Calculated properties

We ran r2SCAN meta-GGA on Zr4InN (P2/m) and found that its lightness in the CIE L*a*b* color space is 76, its colour parameter a* is 1, its CIE 1976 b* coordinate is 1 and its C* value in CIELAB color space is 2.

We ran r2SCAN meta-GGA on orthorhombic Cu5ZnSi (#63) and found that its electric field gradient V_zz at Zn is 5.07 ×10²¹ V/m², its η of the EFG at Zn is 0.89, its absolute value of eQV_zz/h at the zinc nucleus is 15.0 MHz, its highest ν_NQR(Zn) is 4.03 MHz, its electric field gradient V_zz at Si is 2.45 ×10²¹ V/m² and its η of the EFG at Si is 0.87.

We ran r2SCAN meta-GGA on tetragonal ScZrFeRh (#99) and found that its logarithmic volume derivative of the magnetic moment is 3.66 and its B is 137 GPa.

When tetragonal Zr2RuAu (#123) is calculated with r2SCAN meta-GGA, the formation enthalpy is -0.58 eV/atom.

When monoclinic CaV3O5 (#11) is calculated with r²SCAN+U, the mean Bader atomic volume of calcium is 10.7 Å^3, the mean Bader atomic volume of vanadium is 8.4 Å^3 and the mean Bader atomic volume of oxygen is 11.8 Å^3.

When monoclinic Ca2In4Bi3 (#12) is calculated with r²SCAN+rVV10, the mean Bader atomic volume of calcium is 15.4 Å^3, the mean Bader atomic volume of indium is 28.4 Å^3 and the mean Bader atomic volume of bismuth is 36.8 Å^3.

When rhombohedral ordered Ba1.5Sr0.5ZnWO6 (#160) is calculated with r2SCAN meta-GGA, the mean atoms-in-molecules (AIM) charge on Ba is 1.60 e, the mean atoms-in-molecules (AIM) charge on Sr is 1.67 e, the mean atoms-in-molecules (AIM) charge on Zn is 1.40 e, the mean atoms-in-molecules (AIM) charge on W is 3.09 e and the mean atoms-in-molecules (AIM) charge on O is -1.29 e.

We ran r2SCAN meta-GGA on tetragonal SrZnSn3 (#107) and found that its Zn–Sn nearest-neighbor distance is 2.65 Å and its Sr–Sn nearest-neighbor distance is 3.67 Å.

When NaWF6 (C2/m) is calculated with r²SCAN+U shifted to the HSE06 gap, the RI at 589 nm (27° from the c axis) is 1.48, the index of refraction at 589 nm along a principal axis tilted 60° from a is 1.50 and the refractive index along the b axis at 589 nm is 1.50.

We ran r2SCAN meta-GGA on cubic BaAu4Ge12 (#204) and found that its average volume per atom is 20.4 Å³ per atom.

When orthorhombic Na2LaInF8 (#47) is calculated with r2SCAN meta-GGA, the n-type DOS effective mass is 0.76 m_e, the N_c at room temperature is 1.7e+19 cm^-3, the energy difference between the first and second conduction bands is 1.55 eV, the hole effective mass m_p* is 4.2 m_e, the density of states effective mass of holes is 12 m_e and the effective density of states in the valence band at room temperature is 1e+21 cm^-3.

When tetragonal ordered HgBr0.5Cl0.5 (#107) is calculated with r²SCAN+rVV10, the energy separation between the two highest valence bands is 0.72 eV.

When monoclinic Cs2CdFe3F12 (#12) is calculated with r²SCAN+U, the magnetization is 0.16 T.

We ran r2SCAN meta-GGA on Zr4In2N (I41/amd) and found that its 4d-projected electron count per Zr site in the occupied bands is 2.9, its normalized first moment of the occupied Zr 4d projected density of states about E_F is -1.98 eV, its 5s-projected electron count per In site in the occupied bands is 1.1, its normalized first moment of the occupied In 5s projected density of states about E_F is -6.20 eV, its 5p-projected electron count per In site in the occupied bands is 2.3 and its normalized first moment of the occupied In 5p projected density of states about E_F is -2.40 eV.

We ran r2SCAN meta-GGA on tetragonal Cs3Hg2F7 (#139) and found that its mean Bader atomic volume of cesium is 34.9 Å^3, its mean Bader atomic volume of mercury is 17.4 Å^3 and its mean Bader atomic volume of fluorine is 15.7 Å^3.

When C2H7MnO8P (P21/c) is calculated with r²SCAN+U+rVV10, the density of states effective mass of holes is 13 m_e, the effective density of states in the valence band at room temperature is 1.2e+21 cm^-3 and the energy separation to the next valence band of the same spin is 0.01 eV.

We ran r2SCAN meta-GGA on tetragonal LaAgTa2O7 (#119) and found that its calculated band-gap energy is 1.87 eV.

We ran r²SCAN+SOC on orthorhombic Fr3AgF4 (#71) and found that its spin-orbit-induced spin splitting in the valence band is 0.00 meV, its VB spin-splitting coefficient α is 0.00 eV Å, its conduction-band spin splitting is 0.00 meV and its conduction-band spin-splitting coefficient α is 0.00 eV Å.

We ran r²SCAN+rVV10 on Ba2TmInSe5 (Cmc21) and found that its In–Se nearest-neighbor distance is 2.52 Å, its Tm–Se nearest-neighbor distance is 2.71 Å and its Ba–Se nearest-neighbor distance is 3.25 Å.

We ran r²SCAN+rVV10 on CuC4N2H4Cl2 (C2/m) and found that its net spin moment is 0.00 μ_B/atom.

We ran r²SCAN shifted to the HSE06 gap on monoclinic Y2GeS5 (#14) and found that its E_onset (direct absorption, α = 1/μm) is 3.12 eV, its calculated absorption onset energy minus bandgap is 0.26 eV, its E_onset (direct absorption, α = 10/μm) is 3.33 eV, its α_dir(589 nm) is 0.00 per μm and its ideal PCE at 0.5 μm absorber thickness (direct transitions only) is 3.1 %.

We ran r²SCAN shifted to the HSE06 gap on Ag2Nb4O7(SeO3)4 (P-1) and found that its E_onset (direct absorption, α = 1/μm) is 3.27 eV, its calculated absorption onset energy minus bandgap is 0.18 eV, its E_onset (direct absorption, α = 10/μm) is 4.77 eV, its α_dir(589 nm) is 0.00 per μm and its ideal PCE at 0.5 μm absorber thickness (direct transitions only) is 2.0 %.

When cubic Ho4FeGa12 (#229) is calculated with r2SCAN meta-GGA, the formation enthalpy is -0.56 eV/atom.

When Ba2MnS3 (Pnma) is measured, the ordered moment is 3.38 μB (orthorhombic Pnma, single crystal, for Mn, 4 K, single-crystal neutron diffraction). We ran r²SCAN+rVV10 on orthorhombic Ba2MnS3 (#62) and found that its maximum spin moment within an atomic sphere is 4.09 μB and its energy by which the best altermagnetic configuration is favored over the best non-altermagnetic one is -45 meV per magnetic atom.

We ran r2SCAN meta-GGA on Zr6NiSn2H10 (P-62c) and found that its D(E_F) with spin-orbit interaction is 0.40 per eV per atom.

When orthorhombic PuHfO3 (#62) is calculated with r²SCAN+U, the Pu-site μ_spin magnitude (incl. SOC) is 4.86 μB.

When tetragonal MnAgAu2 (#119) is calculated with r2SCAN meta-GGA, the net spin moment is 0.00 μ_B/atom.

When orthorhombic Ca6Pd2Ag (#71) is calculated with r2SCAN meta-GGA, the calculated band-gap energy is 0.00 eV.

When tetragonal La5Co2Zn (#140) is calculated with r2SCAN meta-GGA, the 5d-projected electron count per La site in the occupied bands is 2.4, the normalized first moment of the occupied La 5d projected density of states about E_F is -1.46 eV, the 4f-projected electron count per La site in the occupied bands is 0.2, the normalized first moment of the occupied La 4f projected density of states about E_F is -1.02 eV, the 3d-projected electron count per Co site in the occupied bands is 7.8 and the normalized first moment of the occupied Co 3d projected density of states about E_F is -1.72 eV.

We ran r2SCAN meta-GGA on rhombohedral Ba2Mg3Ag (#166) and found that its average volume per atom is 31.7 Å³ per atom.

When orthorhombic CoPdPt (#63) is calculated with r2SCAN meta-GGA, the absolute value of eQV_zz/h at the palladium nucleus is 38.1 MHz and the highest ν_NQR(Pd) is 11.4 MHz.

When cubic ordered Mg0.5Zn0.5Ni2 (#216) is calculated with r2SCAN meta-GGA, the Ni–Ni nearest-neighbor distance is 2.34 Å, the Mg–Ni nearest-neighbor distance is 2.75 Å and the Ni–Zn nearest-neighbor distance is 2.75 Å.